We ran HSE06 on ordered Ge₀.₂₅Si₀.₇₅ [P4̄m2, #115] and found that its calculated Eg^dir is 1.248 eV.
We ran PBEsol on S₂Sn [P4₂/mnm, #136] and found that its ΔHf is -0.25 eV/atom. Experiment gives S2Sn (P-3m1) a formation enthalpy of -154 kJ/mol, or -0.532 eV/atom (298 K).
When fluorite-type H₂Lu is calculated with rev-vdW-DF2, the average DOS within approximately ±0.2 eV of the Fermi level is 0.194 states/eV per atom, the mean Fermi speed is 7.149 10⁵ m/s, the polycrystalline shear modulus in the Voigt-Reuss-Hill approximation is 64.25 GPa, the isotropic Young's modulus in the Voigt–Reuss–Hill (VRH) scheme is 158.5 GPa, the elastic tensor component C11 is 159.1 GPa and the elastic tensor component C12 is 68.96 GPa.
We ran PBEsol on BiLiO₆Pb₂ [R3, #146] and found that its V/N is 14.0 Å³/atom.
We ran r2SCAN on ordered Hf₀.₄Zr₀.₆N [R3̄m, #166] (+1% [010] uniaxial strain) and found that its average DOS within approximately ±0.2 eV of the Fermi level is 0.312 states/eV per atom, its strain energy Es is 1.400 meV atom⁻¹ and its stress along the uniaxial loading direction (positive for tension) is 3.831 GPa.
We ran MACE-MPA-0 (machine-learned potential) on cubic double perovskite Ba₂MgO₆W (-4.5% strain along [001], no Poisson relaxation) (remark: without LO-TO splitting) and found that its top zone-centre optical mode is 824 cm-1. When unstrained Ba2MgO6W (Fm-3m) is measured, the highest zone-centre phonon is 812 cm⁻¹ (powder, Raman).
We ran PBEsol on ordered Sb₂SeS₀.₅Te₁.₅ [Cm, #8] (biaxially strained by +1.5% in the (010) plane) and found that its V/N is 28.7 Å³/atom.
When AgBr₆K₂W [Fm3̄m, #225] (at a pressure of 2 GPa) is calculated with vdW-DF-C09, the V/N is 27.8 Å³/atom.
We ran rev-vdW-DF2 on ordered Ga₀.₅Al₀.₅P₀.₅Sb₀.₅ [R3m, #160] and found that its average DOS within approximately ±0.2 eV of the Fermi level is 0.041 states/eV per atom.
When Co₆FeNi₅ [P3m1, #156] is calculated with optB88-vdW (remark: doubtful: it includes the strain energy of another functional's geometry), the ΔHf is 0.00 eV/atom.
When ordered AlP₀.₅As₀.₂₅Sb₀.₂₅ [Pmm2, #25] (-1.5% [001] uniaxial strain) is calculated with GFN1-xTB (tight binding) (remark: without LO-TO splitting), the top zone-centre optical mode is 412 cm-1.
We ran PET-OMat-S (machine-learned potential) on Fe2Co2PdNi3 [Pmm2] (+3% shear strain between [100] and [010]) and found that its strain energy Es is 4.048 meV atom⁻¹ and its shear stress is 3.740 GPa.
When As₃B₅InN₃ [Cm, #8] is calculated with rSCAN (remark: doubtful: it includes the strain energy of another functional's geometry), the ΔHf is -0.23 eV/atom.
We ran PBEsol on RhPtCo3Al10 [Pm] (+2.25% biaxial strain in the (001) plane) and found that its V/N is 16.0 Å³/atom.
We ran GLLB-SC on AlGa₂N₃ [P3m1, #156] (biaxially strained by +1% in the (0001) plane) and found that its calculated band-gap energy is 3.52 eV. When AlGa2N3 (alloy, P63mc) is measured, the band gap is 4.09 eV (film, photoluminescence peak).
When WZ AlAs is calculated with revTPSS, the calculated band-gap energy is 1.81 eV. When AlAs (phase not stated) is measured, the band gap is 2.24 eV (4 K).